Calculated properties

r2SCAN+rVV10 run on Hf3Al in P63/mmc finished: particle elongation (Gibbs–Wulff construction) = 1.01, flatness of the equilibrium crystal shape = 1, relative area of the most exposed facet family in the Wulff construction = 44 %, average surface energy γ_avg of the Wulff particle = 2.23 J/m2, energy of formation of a 5 nm nanocrystal = 0.105 eV atom⁻¹, Wulff crystal sphericity = 0.96
r2SCAN+rVV10 run on Cs2TiCl6 in Fm-3m finished: calculated band gap = 2.52 eV [lab value: Cs2TiCl6 (Fm-3m): optical gap 2.54 eV (film, optical absorption onset)]
r2SCAN run on Ag7FeCr8Zr8S32 in Fmm2 (remark: the magnetic order is undecided) finished: magnetic moment = 0.00 μ_B/atom
r2SCAN+rVV10 run on ZrFeSi in Pnma finished: bulk modulus B = 155 GPa
r2SCAN run on Mn3Nb6O11 in P-3m1 finished: site magnetic moment (max.) = 4.14 μ_B, saturation magnetization = 0.00 T, energy of the lowest non-ferromagnetic order relative to the ferromagnetic state = -48 meV per magnetic atom
HSE06 run on Ca2Bi2Se5 in Pnma finished: calculated minimum direct band gap = 1.40 eV
HSE06 run on Li5TiP3 in C2/c finished: calculated minimum direct band gap = 1.53 eV, density ρ = 1.97 g/cc, decomposition energy (negative if stable) = 27 meV/atom
the study of adsorption in HSE06+D4 (starting from r2SCAN+rVV10's structures) run on (110) Mg2CdTeSe2 surface in Cmc21 finished: E_ads of CO (HSE06+D4) = -0.52 eV
r2SCAN run on Ca24Mg7SnO32 in Fmmm finished: G-modulus = 79 GPa, Young's modulus (Y) = 195 GPa
r2SCAN run on ThRh4B4 in P42/nmc finished: average volume per atom = 12.1 Å³ per atom
RPBE run on NiPdTe in P4/nmm (remark: +2.06 eV on another face) finished: DFT-RPBE adsorption energy E_ads of N = 2.27 eV
G0W0@r2SCAN run on rhombohedral LaOF finished: calculated smallest vertical QP gap minus fundamental QP gap (G₀W₀ without e–h interaction) = 0.00 eV